DFT results

According to DFT (PBE), CdHgS2 in R3m (+0.5% uniaxial strain along [11-20]) has a unit-cell parameter c of 20.58 Å, a volumetric mass density of 5.912 g/cm^3, an average distance from each atom to its closest neighbor of 2.576 Å, a shortest Cd–neighbor distance in the first coordination shell of 2.571 Å, a first-shell Cd bond distance (max.) of 2.573 Å and an average transverse strain of -0.176 %. At the PBE+D3(BJ) level, ordered WSe1.25Te0.75 in P3m1, no. 156 (uniaxially strained by -0.75% along [1-100]) shows a unit-cell parameter c of 26.33 Å, a volumetric mass density of 9.820 g/cm^3, an average distance from each atom to its closest neighbor of 2.582 Å, a shortest W–neighbor distance in the first coordination shell of 2.537 Å, a first-shell W bond distance (max.) of 2.713 Å and an average transverse strain of 0.124 %. According to DFT (PBE), Ge7Si3 in R3m (+1% biaxial strain in the (11-20) plane) has a unit-cell parameter c of 49.47 Å, a volumetric mass density of 4.275 g/cm^3, an average distance from each atom to its closest neighbor of 2.442 Å, a shortest Ge–neighbor distance in the first coordination shell of 2.445 Å, a first-shell Ge bond distance (max.) of 2.513 Å and a relative change in the (11-20) interplanar spacing of -0.394 %. At the DFT (PBEsol) level, CaMnBi2 in I-4m2 (+1.5% uniaxial strain along [100]) shows a unit-cell parameter c of 20.99 Å, a volumetric mass density of 8.127 g/cm^3, an average distance from each atom to its closest neighbor of 3.008 Å, a shortest Bi–neighbor distance in the first coordination shell of 2.773 Å, a first-shell Bi bond distance (max.) of 3.412 Å and an average transverse strain of -0.492 %. At the DFT (PBE) level, Bi2GaO6Sc in R3, no. 146 (uniaxially strained by -0.8% along [11-20]) shows a unit-cell parameter c of 14.34 Å, a volumetric mass density of 7.825 g/cm^3, an average distance from each atom to its closest neighbor of 2.070 Å, a shortest Sc–neighbor distance in the first coordination shell of 2.050 Å, a first-shell Sc bond distance (max.) of 2.233 Å and an average transverse strain of 0.302 %. According to DFT (PBE), HIKLi in P4mm, no. 99 ((100) biaxial strain, ε = +3%) has a unit-cell parameter c of 7.181 Å, a volumetric mass density of 2.417 g/cm^3, an average distance from each atom to its closest neighbor of 2.432 Å, a shortest K–neighbor distance in the first coordination shell of 2.963 Å, a first-shell K bond distance (max.) of 2.963 Å and a relative change in the (100) interplanar spacing of -0.376 %. At the DFT (PBE) level, Ti3Ta3Al2C4 in P3m1 (-0.5% biaxial strain in the (10-10) plane) shows a unit-cell parameter c of 18.69 Å, a volumetric mass density of 8.450 g/cm^3, an average distance from each atom to its closest neighbor of 2.261 Å, a shortest C–neighbor distance in the first coordination shell of 2.081 Å, a first-shell C bond distance (max.) of 2.218 Å and a relative change in the (10-10) interplanar spacing of 0.296 %. At the DFT (PBEsol) level, ordered Cd0.5Zn0.5Te in P-4m2, no. 115 (uniaxially strained by -0.5% along [100]) shows a unit-cell parameter c of 6.340 Å, a volumetric mass density of 5.816 g/cm^3, an average distance from each atom to its closest neighbor of 2.682 Å, a shortest Cd–neighbor distance in the first coordination shell of 2.793 Å, a first-shell Cd bond distance (max.) of 2.794 Å and an average transverse strain of 0.156 %. According to DFT (PBE), In4GaAl2P7 in R3m (+3% uniaxial strain along [11-20]) has a unit-cell parameter c of 69.68 Å, a volumetric mass density of 3.902 g/cm^3, an average distance from each atom to its closest neighbor of 2.458 Å, a shortest P–neighbor distance in the first coordination shell of 2.370 Å, a first-shell P bond distance (max.) of 2.586 Å and an average transverse strain of -0.765 %. According to DFT (PBE), ordered Ge0.5Si0.5S2 in I-4, no. 82 (uniaxially strained by +1.2% along [110]) has a unit-cell parameter c of 8.837 Å, a volumetric mass density of 2.584 g/cm^3, an average distance from each atom to its closest neighbor of 2.167 Å, a shortest S–neighbor distance in the first coordination shell of 2.148 Å, a first-shell S bond distance (max.) of 2.261 Å and an average transverse strain of -0.261 %. As measured, unstrained O4Pb2Sn (P42/mbc) has a = 8.74, c = 6.3 Å (powder). At the DFT (PBE) level, lead-tin yellow type I (O4Pb2Sn) in P42/mbc, no. 135 ((100) biaxial strain, ε = +1.2%) shows a unit-cell parameter c of 6.559 Å, a volumetric mass density of 7.640 g/cm^3, an average distance from each atom to its closest neighbor of 2.145 Å, a shortest Sn–neighbor distance in the first coordination shell of 2.078 Å, a first-shell Sn bond distance (max.) of 2.147 Å and a relative change in the (100) interplanar spacing of -1.777 %. At the DFT (r2SCAN) level, AlPb6SnZr10 in P-31m, no. 162 (uniaxially strained by +0.75% along [11-20]) shows a unit-cell parameter c of 5.971 Å, a volumetric mass density of 9.326 g/cm^3, an average distance from each atom to its closest neighbor of 2.929 Å, a shortest Pb–neighbor distance in the first coordination shell of 3.029 Å, a first-shell Pb bond distance (max.) of 3.779 Å and an average transverse strain of -0.179 %. At the DFT (PBEsol) level, ordered Mg0.5Zn0.5Te in P3m1, no. 156 (remark: doubtful) shows a unit-cell parameter c of 21.81 Å. According to DFT (PBE), Ge2N4Si in I-42d, no. 122 (uniaxially strained by -3% along [100]) has a unit-cell parameter c of 6.727 Å, a volumetric mass density of 5.015 g/cm^3, an average distance from each atom to its closest neighbor of 1.780 Å, a shortest Ge–neighbor distance in the first coordination shell of 1.857 Å, a first-shell Ge bond distance (max.) of 1.862 Å and an average transverse strain of 1.038 %. At the DFT (PBEsol) level, CoCuTi2 in P4/mmm, no. 123 (uniaxially strained by -2% along [100]) shows a unit-cell parameter c of 2.993 Å, a volumetric mass density of 6.859 g/cm^3, an average distance from each atom to its closest neighbor of 2.564 Å, a shortest Ti–neighbor distance in the first coordination shell of 2.564 Å, a first-shell Ti bond distance (max.) of 2.594 Å and an average transverse strain of 0.772 %. Measurements on unstrained PdSe (B34, PdS type, P42/m) find c = 6.912 Å. Measurements on unstrained PdSe (P42/m) find a density of 7.8 g/cm³. According to DFT (PBEsol), PdSe in P42/m (-3.6% uniaxial strain along [110]) has a unit-cell parameter c of 6.983 Å, a volumetric mass density of 7.966 g/cm^3, an average distance from each atom to its closest neighbor of 2.429 Å, a shortest Se–neighbor distance in the first coordination shell of 2.412 Å, a first-shell Se bond distance (max.) of 2.450 Å and an average transverse strain of 1.420 %. At the DFT (PBEsol) level, MoO5W in Amm2, no. 38 (remark: doubtful) shows a unit-cell parameter c of 12.99 Å. Experimentally, ILaO (P4/nmm) has a = 4.144, c = 9.126 Å. At the DFT (PBE) level, PbFCl-type ILaO in P4/nmm, no. 129 (remark: doubtful) shows a unit-cell parameter c of 10.17 Å. As measured, BrF3 (Cmc21) has a = 5.315, b = 7.305, c = 6.624 Å (diffraction, on the paper's own axes). At the PBE+D3(BJ) level, BrF3 in Cmc21, no. 36 ((001) biaxial strain, ε = -0.5%) shows a unit-cell parameter c of 6.051 Å, a volumetric mass density of 3.374 g/cm^3, an average distance from each atom to its closest neighbor of 1.876 Å, a shortest F–neighbor distance in the first coordination shell of 1.805 Å and a first-shell F bond distance (max.) of 2.148 Å. According to DFT (PBEsol), BaHCl in P63/mmc (remark: doubtful) has a unit-cell parameter c of 7.948 Å. According to DFT (PBE), C6GeSi5 in P31m, no. 157 ((10-10) biaxial strain, ε = -0.5%) has a unit-cell parameter c of 5.103 Å, a volumetric mass density of 3.676 g/cm^3, an average distance from each atom to its closest neighbor of 1.898 Å, a shortest Si–neighbor distance in the first coordination shell of 1.878 Å, a first-shell Si bond distance (max.) of 1.908 Å and a relative change in the (10-10) interplanar spacing of 0.166 %. Measurements on unstrained Cr2O3 (corundum (Al2O3 type), R-3c) find a = 4.95, c = 13.66 Å. Measurements on unstrained Cr2O3 (eskolaite, R-3c) find a density of 5.21 g/cm³ (298 K). At the DFT (r2SCAN) level, Cr2O3 in R-3c (+2% biaxial strain in the (10-10) plane) shows a unit-cell parameter c of 13.94 Å, a volumetric mass density of 5.103 g/cm^3, an average distance from each atom to its closest neighbor of 1.975 Å, a shortest O–neighbor distance in the first coordination shell of 1.974 Å, a first-shell O bond distance (max.) of 2.037 Å and a relative change in the (10-10) interplanar spacing of -1.802 %. As measured, unstrained NNb (NaCl type, Fm-3m) has a density of 8.4 g/cm³. According to DFT (PBE), NNb in I41md, no. 109 ((100) biaxial strain, ε = +1%) has a unit-cell parameter c of 10.43 Å, a volumetric mass density of 7.988 g/cm^3, an average distance from each atom to its closest neighbor of 2.233 Å, a shortest N–neighbor distance in the first coordination shell of 2.232 Å, a first-shell N bond distance (max.) of 2.292 Å and a relative change in the (100) interplanar spacing of -0.393 %. At the rev-vdW-DF2 level, Cl6PbTi in R3, no. 146 ((0001) biaxial strain, ε = +2%) (remark: doubtful) shows a unit-cell parameter c of 16.31 Å and a relative change in the (0001) interplanar spacing of -1.135 %. At the DFT (PBEsol) level, Co2MgO3 in P3m1, no. 156 (remark: doubtful) shows a unit-cell parameter c of 7.667 Å. At the DFT (PBEsol) level, TaMoN2 in P-3m1 (-0.8% biaxial strain in the (10-10) plane) shows a unit-cell parameter c of 5.685 Å, a volumetric mass density of 12.56 g/cm^3, an average distance from each atom to its closest neighbor of 2.173 Å, a shortest Ta–neighbor distance in the first coordination shell of 2.188 Å, a first-shell Ta bond distance (max.) of 2.190 Å and a relative change in the (10-10) interplanar spacing of 0.624 %. At the DFT (PBEsol) level, Co7Mo3Ti3 in R3m, no. 160 ((11-20) biaxial strain, ε = +0.75%) shows a unit-cell parameter c of 25.22 Å, a volumetric mass density of 8.698 g/cm^3, an average distance from each atom to its closest neighbor of 2.443 Å, a shortest Co–neighbor distance in the first coordination shell of 2.336 Å, a first-shell Co bond distance (max.) of 2.855 Å and a relative change in the (11-20) interplanar spacing of -0.533 %. According to DFT (r2SCAN), Ge7Si5 in P3m1, no. 156 ((10-10) biaxial strain, ε = -3%) has a unit-cell parameter c of 18.85 Å, a volumetric mass density of 4.365 g/cm^3, an average distance from each atom to its closest neighbor of 2.354 Å, a shortest Si–neighbor distance in the first coordination shell of 2.316 Å, a first-shell Si bond distance (max.) of 2.390 Å and a relative change in the (10-10) interplanar spacing of 1.431 %. In the lab, unstrained Mo6S8Sn (R-3) shows a = 9.206, c = 11.364 Å (diffraction). At the DFT (PBEsol) level, Mo6S8Sn Chevrel phase ((10-10) biaxial strain, ε = +0.8%) shows a unit-cell parameter c of 11.43 Å, a volumetric mass density of 5.831 g/cm^3, an average distance from each atom to its closest neighbor of 2.422 Å, a shortest Mo–neighbor distance in the first coordination shell of 2.379 Å, a first-shell Mo bond distance (max.) of 2.757 Å and a relative change in the (10-10) interplanar spacing of -0.911 %. At the DFT (r2SCAN) level, BiFeLa2O6 in R-3, no. 148 (uniaxially strained by +0.8% along [1-100]) shows a unit-cell parameter c of 13.90 Å, a volumetric mass density of 7.304 g/cm^3, an average distance from each atom to its closest neighbor of 2.132 Å, a shortest O–neighbor distance in the first coordination shell of 2.023 Å, a first-shell O bond distance (max.) of 2.044 Å and an average transverse strain of -0.294 %. At the DFT (LDA) level, GaIn2N3 in P-3m1, no. 164 ((10-10) biaxial strain, ε = +0.75%) shows a unit-cell parameter c of 7.839 Å, a volumetric mass density of 8.336 g/cm^3, an average distance from each atom to its closest neighbor of 2.199 Å, a shortest Ga–neighbor distance in the first coordination shell of 2.125 Å, a first-shell Ga bond distance (max.) of 2.183 Å and a relative change in the (10-10) interplanar spacing of -0.599 %. According to DFT (PBEsol), CaGa2 in I41/amd (remark: doubtful) has a unit-cell parameter c of 14.93 Å.